Q: What does rigid-ion Morse (force field) give for cubic magnesium monoxide (space group Fm-3m, #225) ((111) biaxial strain, ε = +4.5%)?
A: The mean atomic volume is 10.1 Å^3/atom.
Measurements on unstrained MgO (Fm-3m) find a volume of 9.34 Å³/atom (diffraction).

Q: What does GGA-PBEsol give for orthorhombic NbTaNaKO₆ (space group Pmmm, #47)?
A: The mean atomic volume is 12.5 Å^3/atom.

Task: estimate the PW91 result for BaCaTi2O6 (space group P4mm).
Answer: mean atomic volume 12.6 Å^3/atom

Task: estimate the GGA-PBEsol result for rhombohedral BiCo₃Li₂O₈ (space group R-3m, #166).
Answer: mean atomic volume 10.4 Å^3/atom